DFT results

SiO₂ (#122) / HSE06 hybrid DFT / lattice thermal conductivity along a at 300 K by the Boltzmann equation in HSE06: 8.70 W/(m K) / lattice thermal conductivity along b at 300 K by the Boltzmann equation in HSE06: 8.70 W/(m K) / lattice thermal conductivity along c at 300 K by the Boltzmann equation in HSE06: 8.26 W/(m K) / free path beyond which half of the heat is carried at 300 K by the Boltzmann equation in HSE06: 6.7 nm / mean lattice thermal conductivity with one isotope of each element at 300 K by the Boltzmann equation in HSE06: 8.57 W/(m K) / share of the heat-carrying phonons' scattering that is by four-phonon collisions at 300 K by the Boltzmann equation in HSE06: 33.0 %; vs experiment: SiO2 (low quartz, P3121): thermal conductivity = 6 W/(m K) (single crystal, in the basal plane, 298 K); SiO2 (quartz, P3121): thermal conductivity = 11 W/(m K) (single crystal, along c, 273 to 290 K)
SrTi₂Nb₂O₆ (strontium titanium niobium oxide) (#123) / HSE06 hybrid DFT / net moment: 0.0 μB/atom
RbCu₅V₃O₁₃ (rubidium copper vanadium oxide) (#2), temperature: 300 / r2SCAN+U (remark: without scattering by spins) / lattice thermal conductivity in its best direction at 300 K by the Boltzmann equation in r2SCAN+U: 2.14 W/(m K) / mean lattice thermal conductivity with one isotope of each element at 300 K by the Boltzmann equation in r2SCAN+U: 1.79 W/(m K) / lattice thermal conductivity along a at 300 K by the Boltzmann equation in r2SCAN+U: 2.13 W/(m K) / lattice thermal conductivity along b at 300 K by the Boltzmann equation in r2SCAN+U: 1.96 W/(m K) / lattice thermal conductivity along c at 300 K by the Boltzmann equation in r2SCAN+U: 1.27 W/(m K)
AgGaSnS₄ (silver gallium tin sulfide) (#82) / r2SCANh, of the electrons alone, at long wavelengths / birefringence: 0.014 / refractive index: 2.361
intermetallic CaGa₂ (#194) / optB86b-vdW / energy of formation: -0.6 eV/atom; vs experiment: formation enthalpy = -116 kJ/mol, or -0.402 eV per atom (give or take 0.05, at 298 K, by liquid-gallium solution calorimetry)
intermetallic ZrAuCd (#194) / r2SCAN meta-GGA / volume: 20 Å³/atom
VTe₂ (vanadium telluride) (#12) / r2SCAN+rVV10 (remark: the magnetic order is undecided) / largest atomic moment: 1.55 μB / magnetisation: 0.20 T / size of the spin polarisation at Fermi level: 57 % / lead of parallel spins over the best other order: 2 meV per magnetic atom
SrO₂ (strontium oxide) (#62) / r2SCAN+rVV10 / density: 4.46 g/cm³ / energy above competing phases: 28 meV/atom / cohesive energy: 4.69 eV/atom; vs experiment: SrO2 (I4/mmm): density = 4.78 g/cm³
thorite (ThSiO₄) / Boltzmann equation in r2SCAN / share of the lattice thermal conductivity that is tunnelling between modes at 300 K by the Boltzmann equation in r2SCAN: 2.00 % / ratio of the best direction's lattice thermal conductivity to the worst's at 300 K by the Boltzmann equation in r2SCAN: 1.25 / lattice thermal conductivity in its worst direction at 300 K by the Boltzmann equation in r2SCAN: 14.17 W/(m K) / mean width of the phonons, as a share of their frequency, at 300 K by the Boltzmann equation in r2SCAN: 0.90 % / mean lattice thermal conductivity in r2SCAN at 300 K: 15.37 W/(m K)
Ba₁₀Bi₄O₃ (barium bismuth oxide) (#139) / r2SCAN meta-GGA (remark: with spin-orbit coupling) / energy above competing phases: 41 meV/atom
CsTmCdTe₃ (cesium thulium cadmium telluride) (#63) / r2SCAN meta-GGA / electron-phonon coupling λ with 0.05 holes per atom in r2SCAN: 0.164 / logarithmic mean energy of the phonons that couple with 0.05 holes per atom in r2SCAN: 6.6 meV / superconducting temperature by anisotropic theory with 0.05 holes per atom in r2SCAN: 0.0 K / superconducting temperature with 0.05 holes per atom in r2SCAN: 0.0 K
Mg₂CoTa₂O₈ (magnesium cobalt tantalum oxide) (#15) / Boltzmann equation in r2SCAN+U (remark: without scattering by spins) / ratio of the best direction's lattice thermal conductivity to the worst's at 300 K by the Boltzmann equation in r2SCAN+U: 1.38 / lattice thermal conductivity in its worst direction at 300 K by the Boltzmann equation in r2SCAN+U: 4.39 W/(m K) / mean lattice thermal conductivity in r2SCAN+U at 300 K: 4.98 W/(m K)
MoCr3 (Cmcm) / DFT-LDA / net moment: 0.0 μB/atom
Mg₂HgZnSe₄ (magnesium mercury zinc selenide) (#121) / Boltzmann equation in r2SCAN / share of the lattice thermal conductivity that is tunnelling between modes at 300 K by the Boltzmann equation in r2SCAN: 4.00 % / ratio of the best direction's lattice thermal conductivity to the worst's at 300 K by the Boltzmann equation in r2SCAN: 1.20 / lattice thermal conductivity in its worst direction at 300 K by the Boltzmann equation in r2SCAN: 2.20 W/(m K) / mean width of the phonons, as a share of their frequency, at 300 K by the Boltzmann equation in r2SCAN: 1.90 % / mean lattice thermal conductivity in r2SCAN at 300 K: 2.49 W/(m K)
GdFe₂Si₂ (gadolinium iron silicide) (#139) / r2SCAN meta-GGA / shear modulus: 75 GPa / Young's modulus: 187 GPa
3R-MoSe₂ / rev-vdW-DF2 / density: 6.86 g/cm³ / energy above competing phases: -265 meV/atom; vs experiment: MoSe2 (2H, P63/mmc): density = 6.9 g/cm³
spinel Y₂MgSe₄, temperature: 300, mass of: Mg, mass: 200.6 / Boltzmann equation in r2SCAN, with Mg's mass set to 200.6 / mean lattice thermal conductivity at 300 K by the Boltzmann equation in r2SCAN, with one element's mass changed: 4.19 W/(m K) / lattice thermal conductivity in its best direction at 300 K by the Boltzmann equation in r2SCAN, with one element's mass changed: 4.19 W/(m K) / lattice thermal conductivity in its worst direction at 300 K by the Boltzmann equation in r2SCAN, with one element's mass changed: 4.19 W/(m K) / ratio of the best direction's lattice thermal conductivity to the worst's at 300 K by the Boltzmann equation in r2SCAN, with one element's mass changed: 1.00 / mean lattice thermal conductivity with one isotope of each element at 300 K by the Boltzmann equation in r2SCAN, with one element's mass changed: 4.26 W/(m K) / mean width of the phonons, as a share of their frequency, at 300 K by the Boltzmann equation in r2SCAN, with one element's mass changed: 1.39 %
Y₇Cu₂Te₂ (yttrium copper telluride) (#44) / r2SCAN+rVV10 / energy of formation: -0.7 eV/atom
Pt₂S₃ (platinum sulfide) (#65) / r2SCAN+D4 / volume: 18 Å³/atom
As2OS2 (P4/nmm) / vdW-DF-cx / density: 4.62 g/cm³ / energy above competing phases: 152 meV/atom
anti-Ruddlesden–Popper Ba₄As₂O / r2SCAN meta-GGA / bulk modulus: 42 GPa
(105)-oriented intermetallic HfTa₄Re₅ surface (#123) / r2SCAN meta-GGA / work function: 4.8 eV
Sr₃GeBr₂ (#12), temperature: 600, bands: hse06, carriers: holes, doping: 19 / AMSET without the carriers' screening of phonons (r2SCAN's bands fitted to HSE06's, with spin-orbit coupling) / mobility of holes at 600 K by AMSET: 2 cm²/(V s) / mobility of holes at 600 K by AMSET along the second-best axis: 3 cm²/(V s) / share of polar phonons in the pure crystal's scattering of holes at 600 K: 99 % / rate at which polar phonons scatter holes in the pure crystal at 600 K: 520.3 per ps / mobility with 10¹⁹ holes per cm³ at 600 K by AMSET: 2 cm²/(V s) / conductivity with 10¹⁹ holes per cm³ at 600 K by AMSET: 4 S/cm
intermetallic NbMo (#65) / r2SCAN meta-GGA / net moment: 0.0 μB/atom